First-principles data

Formula, Space group, System, observed, Theory, Calculated band gap [eV]
Sc3GaInN5, "Fmm2, No. 42", -, -, r2SCAN, 0.9
(10-10)-oriented 2H-aluminium phosphide surface, -, 10.1 Å film, "bulk AlP (zincblende, F-43m): band gap = 2.45 eV (298 K, indirect)", PBE0@PBE, 3.3
InGaAsBi, R3m, "(11-20) surface, 6.6 Å film", -, HSE06+D4, 0.5
(10-10)-oriented hexagonal zinc telluride surface, "P6_3mc, No. 186", 11.1 Å film, "ZnTe (P63mc): band gap = 2.3 eV (nanostructure, micro-photoluminescence of single nanowires at room temperature)", PBE, 1.7
Cd2STe, "P3m1, No. 156", -, -, HSE06, 0.9
TaNb2C3, "I4/mmm, No. 139", -, -, LDA, 0.0
zinc-blende ZnSe, "F-43m, No. 216", -, "band gap = 2.67 eV (300 K, direct)", r2SCAN, 1.9
(11-20)-oriented Li2CdZnP2 surface, "R3m, No. 160", 8.4 Å film, -, PBEsol, 1.0
NaBeAs, P63/mmc, "(11-20) surface, 5.7 Å film", -, PBEsol, 1.3
α-germanium monoselenide, "Pnma, No. 62", "two-dimensional structure, 2 layers", "GeSe (Pnma): band gap = 1.26 eV (nanostructure, 4 layers, diffuse reflectance)", HSE06@PBE, 1.4
ZrCoNiSi2, "I-4m2, No. 119", -, -, LDA, 0.0
Sn3S2Se4, R3, -, -, HSE06@PBE, 1.6